compound  symmetry  system  experiment  theory  remark  result
tetragonal Ba5AuZn4  #123  +1.5% [100] uniaxial strain, lateral dimensions fixed  -  DFT (r2SCAN)  -  density of states within about 0.2 eV of the Fermi level 0.878 states/eV per atom; energy relative to the unstrained cell 1.167 meV/atom; uniaxial stress, positive in tension 0.642 GPa
trigonal CaLaPd2As2  #164  (0001) in-plane biaxial strain of -2.25%, no out-of-plane cell relaxation  -  DFT (PBEsol)  -  density of states within about 0.2 eV of the Fermi level 0.256 states/eV per atom; energy relative to the unstrained cell 20.76 meV/atom; mean in-plane stress, positive in tension -7.330 GPa
rhombohedral HfCoNiSi3  #160  (0001)-plane biaxial strain: +1%  -  r2SCAN-L  -  density of states within about 0.2 eV of the Fermi level 0.341 states/eV per atom
Fe2AlB2  Cmmm  +1.2% uniaxial strain along [100]  unstrained Fe2AlB2 (Cmmm): ordered moment 1.19 μB (powder, for Fe, 2 K, saturation magnetization per Fe atom)  SCAN  -  density of states within about 0.2 eV of the Fermi level 0.158 states/eV per atom; spin polarisation near the Fermi level 49.38 %; largest spin moment on one atom 1.597 μB
monoclinic PtTaNbTe6  #8  -  -  TM  -  density of states within about 0.2 eV of the Fermi level 0.263 states/eV per atom
tetragonal Mg4LaAl3  #123  (100)-plane biaxial strain: -2%  -  DFT-LDA  -  density of states within about 0.2 eV of the Fermi level 0.346 states/eV per atom
Au3Al5  Pmmm  -  -  DFT (r2SCAN)  -  density of states within about 0.2 eV of the Fermi level 0.319 states/eV per atom
orthorhombic BaAg2Pd  #63  (100) in-plane biaxial strain of +1.6%, no out-of-plane cell relaxation  -  DFT (PBEsol)  -  density of states within about 0.2 eV of the Fermi level 0.378 states/eV per atom; energy relative to the unstrained cell 2.509 meV/atom; mean in-plane stress, positive in tension 1.220 GPa
monoclinic AgInSn  #12  -1% uniaxial deformation along [001]  -  DFT (r2SCAN)  -  density of states within about 0.2 eV of the Fermi level 0.435 states/eV per atom
monoclinic RuCo2Ni  #8  (010)-plane biaxial strain: +1.5%  -  DFT (r2SCAN)  -  density of states within about 0.2 eV of the Fermi level 1.022 states/eV per atom; mean Fermi velocity 2.829 10⁵ m/s; spin polarisation near the Fermi level -42.73 %; largest spin moment on one atom 1.962 μB
AuCu3Sn4  P-3m1  -1% uniaxial strain along [11-20]  -  DFT (r2SCAN)  -  density of states within about 0.2 eV of the Fermi level 0.311 states/eV per atom; energy relative to the unstrained cell 0.349 meV/atom; uniaxial stress, positive in tension -0.625 GPa
Co3Ni5  Pmm2  -  -  optB88-vdW  -  density of states within about 0.2 eV of the Fermi level 1.286 states/eV per atom; spin polarisation near the Fermi level -75.04 %; largest spin moment on one atom 1.660 μB
monoclinic Au4Ag2Sn3  #12  -  -  rVV10  -  density of states within about 0.2 eV of the Fermi level 0.306 states/eV per atom
VFe3  Pm-3m  -  -  rSCAN  doubtful  density of states within about 0.2 eV of the Fermi level 0.959 states/eV per atom; mean Fermi velocity 2.217 10⁵ m/s; spin polarisation near the Fermi level -93.45 %; largest spin moment on one atom 2.400 μB
monoclinic Ag3Cu7  #12  -  -  DFT (r2SCAN)  -  density of states within about 0.2 eV of the Fermi level 0.269 states/eV per atom
rhombohedral CaSb2RuO6  #146  -3% uniaxial deformation along [0001]  -  OFR2  -  density of states within about 0.2 eV of the Fermi level 0.401 states/eV per atom; spin polarisation near the Fermi level -96.99 %; largest spin moment on one atom 1.293 μB
orthorhombic MoCo5  #65  in the FeCo5 lattice  -  hybrid DFT (HSE06)  -  density of states within about 0.2 eV of the Fermi level 0.411 states/eV per atom; spin polarisation near the Fermi level 0.49 %; largest spin moment on one atom 2.102 μB
2H-tantalum disulfide  #194  -  -  HSEsol+SOC  -  density of states within about 0.2 eV of the Fermi level 0.517 states/eV per atom
orthorhombic Ca2RuCoSn4  #38  -  -  hybrid DFT (HSE06)  -  density of states within about 0.2 eV of the Fermi level 0.408 states/eV per atom
Hf2ZrO  Cc  -  -  DFT (PBEsol)  -  density of states within about 0.2 eV of the Fermi level 0.353 states/eV per atom
trigonal CaScCu2Ge2  #164  -  -  optB86b-vdW+SOC  -  density of states within about 0.2 eV of the Fermi level 0.425 states/eV per atom
orthorhombic WCrFe  #74  -  -  AM05  -  density of states within about 0.2 eV of the Fermi level 1.181 states/eV per atom
trigonal V2MoO6  #162  in the Ta2MoO6 lattice  -  DFT (PBEsol)  doubtful: the average over energy may be far from the value at the Fermi level itself, and can even change the other way  density of states within about 0.2 eV of the Fermi level 0.432 states/eV per atom
orthorhombic NbPd2  #71  (001) in-plane biaxial strain of +2.4%, no out-of-plane cell relaxation  -  DFT-LDA  -  density of states within about 0.2 eV of the Fermi level 0.667 states/eV per atom; mean Fermi velocity 5.052 10⁵ m/s